{"compound": "TaW2B6 (tantalum tungsten boride)", "space_group": "R-3m", "system": "-1% uniaxial strain along [11-20]", "method": "DFT-PBEsol", "lowest optical phonon frequency at Γ (imaginary shown as negative) [cm⁻¹]": 108.0}
{"compound": "ordered Sn0.125Ge0.125Si0.75", "space_group": "R3m", "method": "DFT-HSE06", "theoretical minimum direct energy gap [eV]": 0.758}
{"compound": "LaLu3S8", "space_group": "P1", "method": "DFT-r2SCAN", "ΔE_f [eV atom⁻¹]": -1.97}
{"compound": "Ti-Nb-Mn compound TiNb2Mn3", "space_group": "P4/mmm", "method": "DFT-PBEsol", "polycrystalline shear wave velocity [km s⁻¹]": 3.276, "θ_D from the mean sound velocity [K]": 459.1}
{"compound": "Ti2GaSb3 (titanium gallium antimonide)", "space_group": "P-4m2", "method": "LAK", "N(E) within ~0.2 eV of E_F [states/eV per atom]": 0.447}
{"compound": "Zr2TiHfN4 (zirconium titanium hafnium nitride)", "space_group": "P3m1", "method": "r²SCAN+SOC", "ΔE_f [eV atom⁻¹]": -1.83}
{"compound": "Lu2C3N6", "space_group": "C2/m", "method": "PET-MAD-S 1.6 (machine-learned potential)", "remark": "without LO-TO splitting", "highest optical phonon frequency at Γ [cm⁻¹]": 2055, "experiment": "Lu2C3N6 (R-3c): highest zone-centre phonon 2080 cm⁻¹ (infrared)"}
{"compound": "Hf2GaN (hafnium gallium nitride)", "space_group": "P63/mmc", "method": "LAK", "N(E) within ~0.2 eV of E_F [states/eV per atom]": 0.286}
{"compound": "TlBiTe2", "space_group": "R3m", "method": "DFT-r2SCAN", "remark": "without LO-TO splitting", "highest optical phonon frequency at Γ [cm⁻¹]": 118}
{"compound": "LaCaSi4", "space_group": "I-4m2", "system": "on the lattice of SrCaSi4", "method": "DFT-r2SCAN", "ρ_ph(300 K) in the ab plane [micro-ohm cm]": 27.24, "e-ph resistivity at 300 K (I ∥ c) [micro-ohm cm]": 70.94, "electron-phonon coupling constant λ": 0.579, "300 K electron mean free path [nm]": 6.142}
{"compound": "ordered AlP0.75As0.25", "space_group": "P3m1", "method": "PBEsol+D3(BJ)", "elastic tensor component C13 [GPa]": 47.33, "elastic tensor component C33 [GPa]": 170.6, "elastic tensor component C44 [GPa]": 33.70, "VRH Poisson's ratio": 0.293, "Vickers hardness H_V from an empirical formula [GPa]": 6.346, "polycrystalline longitudinal sound velocity [km s⁻¹]": 7.171}
{"compound": "ordered YTe0.5Se1.5", "space_group": "P-4m2", "method": "optPBE-vdW", "N(E) within ~0.4 eV of E_F [states/eV per atom]": 0.179, "ΔE_mix vs. P4/nmm YTe2 and P4/nmm YSe2 [meV/atom]": 13.27}
{"compound": "CrB-type MoB", "method": "HISS", "average volume per atom [Å³/atom]": 10.0, "experiment": "MoB (I41/amd): volume 10.23 Å³/atom (diffraction)"}
{"compound": "Ti2ZrAl6", "space_group": "P6/mmm", "method": "DFT-HSE06", "theoretical band-gap energy [eV]": 0.00}
{"compound": "Cs2LiInF6 (cesium lithium indium fluoride)", "space_group": "P-3m1", "method": "DFT-PBEsol", "remark": "without LO-TO splitting", "highest optical phonon frequency at Γ [cm⁻¹]": 504}
{"compound": "Ta-W-Co compound Ta3WCo2", "space_group": "Fmm2", "system": "-0.75% biaxial strain in the (001) plane", "method": "MACE-MPA-0 (machine-learned potential)", "average volume per atom [Å³/atom]": 15.1}